Calculated properties

DFT-PBEsol run on Hg2Zn4S3Se3 in P3m1 finished: computed widest gap near the Fermi level = 0.471 eV, computed gap between filled and empty levels = 0.471 eV
rVV10 run on Sn3PtS5Se3 in Pm, No. 6, S-site Te (site 1 of 5), 1 out of 10 finished: computed widest gap near the Fermi level = 0.303 eV, computed gap between filled and empty levels = 0.303 eV
GW (G0W0@r²SCAN) run on stannite Cu2ZnSiTe4, Si-site C, 1 out of 5 (remark: doubtful) finished: computed widest gap near the Fermi level = 0.468 eV; vs expt.: undoped Cu2ZnSiTe4 (tetragonal, I-42m): band gap = 1.47 eV
HSE12s run on PbTi3O7 in P21/m, No. 11, Pb-site Au, 1 out of 4 (remark: doubtful) finished: computed widest gap near the Fermi level = 2.067 eV
r²SCAN+D3(BJ)-ATM run on selenium monosulfide (SeS) in P212121, No. 19, S-site As (site 2 of 2), 1 out of 16 finished: computed widest gap near the Fermi level = 0.869 eV, computed gap between filled and empty levels = 0.326 eV
TASK run on CaInClBr2 in Cmcm, No. 63 finished: computed widest gap near the Fermi level = 4.633 eV, computed gap between filled and empty levels = 4.633 eV
HSE12s run on 3C-SiC in F-43m, Li substituting for Si, 1 in 27 finished: computed widest gap near the Fermi level = 0.234 eV, computed gap between filled and empty levels = 0.069 eV, net spin moment of the cell = 3 μB, largest spin moment on one atom = 0.380 μB; vs expt.: undoped SiC (3C, F-43m): band gap = 2.2 eV (298 K)
HSE06+D3(BJ) run on CdI2-type silicon disulfide finished: computed widest gap near the Fermi level = 2.218 eV, computed gap between filled and empty levels = 2.218 eV
DFT-HSE06 run on AlSnO3 in P-31m, No. 162, Al-site Zn, 1 out of 6 finished: computed widest gap near the Fermi level = 2.800 eV, computed gap between filled and empty levels = 0.000 eV, net spin moment of the cell = 1 μB, largest spin moment on one atom = 0.126 μB
DFT-HSE06 run on PdN2O6, neutral vacant N site in a sheet, 36-atom supercell finished: computed widest gap near the Fermi level = 3.061 eV, computed gap between filled and empty levels = 3.061 eV, net spin moment of the cell = 1 μB, largest spin moment on one atom = 0.330 μB
DFT-HSE06 run on scheelite hafnium germanate, Hf-site Ir, 1 out of 10 finished: computed widest gap near the Fermi level = 2.172 eV, computed gap between filled and empty levels = 2.050 eV, net spin moment of the cell = 1 μB, largest spin moment on one atom = 0.601 μB
DFT-r2SCAN run on BaCu2GeS3Se in P1, No. 1 finished: computed widest gap near the Fermi level = 1.036 eV, computed gap between filled and empty levels = 1.036 eV
SCAN0 run on EuHgGeSe4 in Ama2, No. 40 finished: computed widest gap near the Fermi level = 2.005 eV, computed gap between filled and empty levels = 2.005 eV, largest spin moment on one atom = 6.714 μB; vs expt.: band gap = 1.97 eV (UV-vis-NIR diffuse reflectance)
DD-RSH-CAM run on CsAuI4O12 in C2, No. 5, O-site N (site 3 of 6), 2.78% N doping finished: computed widest gap near the Fermi level = 5.029 eV, computed gap between filled and empty levels = 5.029 eV, net spin moment of the cell = 1 μB, largest spin moment on one atom = 0.693 μB; vs expt.: undoped CsAuI4O12 (C2): band gap = 2.6 eV
DFT-PBEsol run on Ba4PbSn3O12 in Im-3m, No. 229, Sn-site Ge, 1 out of 6 finished: computed widest gap near the Fermi level = 0.377 eV, computed gap between filled and empty levels = 0.000 eV
DFT-HSE06 run on NiSe2V2O10 in P-1, neutral Ni-on-Se antisite, 30-atom cell finished: computed widest gap near the Fermi level = 1.322 eV, computed gap between filled and empty levels = 1.322 eV, net spin moment of the cell = 4 μB, largest spin moment on one atom = 1.715 μB
DFT-HSE06 run on rhombohedral bismuth selenide, Bi-site Ta, 1 out of 14 (remark: doubtful: the moment doesn't fit the electron count, so bands are partly filled on this k-mesh) finished: computed widest gap near the Fermi level = 1.032 eV, computed gap between filled and empty levels = 0.000 eV, net spin moment of the cell = 1.5 μB, largest spin moment on one atom = 0.814 μB; vs expt.: undoped Bi2Se3 (R-3m): band gap = 0.3 eV (298 K)
DSH run on CdAl2S3Se in P1, No. 1 finished: computed widest gap near the Fermi level = 4.238 eV, computed gap between filled and empty levels = 4.238 eV
DFT-HSE06 run on Ba7F12Cl2 in P-6, No. 174 finished: computed widest gap near the Fermi level = 7.591 eV, computed gap between filled and empty levels = 7.591 eV
DFT-r2SCAN run on NaNpCO5 in Pmn21, No. 31 (remark: doubtful) finished: computed widest gap near the Fermi level = 1.741 eV
DFT-HSE06 run on Na2FeSe2 in Ibam, Ga substituting for Fe, 1 in 6 (remark: not the ground state) finished: computed widest gap near the Fermi level = 1.454 eV, computed gap between filled and empty levels = 1.454 eV, net spin moment of the cell = 19 μB, largest spin moment on one atom = 3.446 μB
DD-RSH-CAM run on thallium(I) oxide (Tl2O) in R-3m, No. 166 finished: computed widest gap near the Fermi level = 0.885 eV, computed gap between filled and empty levels = 0.885 eV
DFT-HSE06 run on Cd2Hg2Se3Te in R3m, No. 160, Te-site Br, 1 out of 4 finished: computed widest gap near the Fermi level = 0.264 eV, computed gap between filled and empty levels = 0.000 eV
r²SCAN+D3(BJ)-ATM run on IGZO (InGaZnO4) in R3m, No. 160 finished: computed widest gap near the Fermi level = 1.783 eV, computed gap between filled and empty levels = 1.783 eV; vs expt.: InGaZnO4 (R-3m): band gap = 3.27 eV (powder, optical gap)
SCAN+rVV10 run on trigonal silver fulminate (AgNCO), Ag-site Li, 1 out of 6 finished: computed widest gap near the Fermi level = 3.278 eV, computed gap between filled and empty levels = 3.278 eV
HLE17 run on InAl2NP2 in I-4m2, No. 119 finished: computed widest gap near the Fermi level = 0.809 eV, computed gap between filled and empty levels = 0.809 eV
DFT-HSE06 run on BaCaRu2O8 in P-1, No. 2, O-site N (4-fold site), 1 out of 24 finished: computed widest gap near the Fermi level = 1.953 eV, computed gap between filled and empty levels = 1.953 eV, net spin moment of the cell = 11 μB, largest spin moment on one atom = 0.945 μB
DFT-HSE06 run on Cs2ReFBr5 in I4mm, No. 107 (remark: not the ground state) finished: computed widest gap near the Fermi level = 2.665 eV, computed gap between filled and empty levels = 2.665 eV, largest spin moment on one atom = 2.653 μB
GW (G0W0@PBEsol) run on SnZrCl6 in R-3, No. 148, neutral vacant Sn site, 32-atom supercell (remark: doubtful) finished: computed widest gap near the Fermi level = 2.120 eV
HSEsol run on Ba2CN2BrI in Cm, No. 8 finished: computed widest gap near the Fermi level = 4.797 eV, computed gap between filled and empty levels = 4.797 eV
optB88-vdW run on orthorhombic lead zirconate, Pb-site Sb (8-fold site), 1 out of 8 finished: computed widest gap near the Fermi level = 2.159 eV, computed gap between filled and empty levels = 0.000 eV
RS-DDH run on AuAgF6 in P312 finished: computed widest gap near the Fermi level = 2.945 eV, computed gap between filled and empty levels = 2.945 eV